## rutile VO2 [P42/mnm], +0.75% shear strain between [110] and [001]
PBEsol+U results
magnetization M: 0.3 μ_B/atom

## rhombohedral Mn3Cu3Se8 [R-3m, #166], 120° spin structure
DFT (PBEsol) results
magnetization M: 0.0 μ_B/atom

## orthorhombic FePt3Ni4 [Immm, #71]
DFT-LDA results
magnetization M: 0.8 μ_B/atom

## trigonal Fe3Al2Ga [P-3m1, #164]
HSE12s results
magnetization M: 1.2 μ_B/atom

## Fe2CoCuB4 [Imm2], -2.4% uniaxial strain along [100], other dimensions held
DFT (PBEsol) results
magnetization M: 0.2 μ_B/atom

## Co7Ag [Fmm2], +3% biaxial strain in the (001) plane, other dimensions held
DFT (PBEsol) results
magnetization M: 1.4 μ_B/atom

## trigonal KMnVF6 [P312, #149], -3% equibiaxial strain in (0001)
DFT (PBEsol) results
magnetization M: 0.8 μ_B/atom

## orthorhombic Sr2Cr2O5 [Pmmm, #47], AFM, alternating (001) planes
optB86b-vdW results
remark: doubtful
magnetization M: 0.1 μ_B/atom

## triclinic FeMn3Pd3 [P1, #1]
HSE06 hybrid DFT results
magnetization M: 0.0 μ_B/atom

## D03 Fe3Ge, FM spin arrangement
PBEsol+SOC results
magnetization M: 1.3 μ_B/atom
experiment: Fe3Ge (Fm-3m): saturation moment per atom = 1.323 μB (saturation magnetisation)

## NiFe3O6 [Cmmm]
PBEsol+SOC results
magnetization M: 0.4 μ_B/atom

## trigonal NaLiCuF6 [P-31c, #163]
OFR2 results
magnetization M: 0.1 μ_B/atom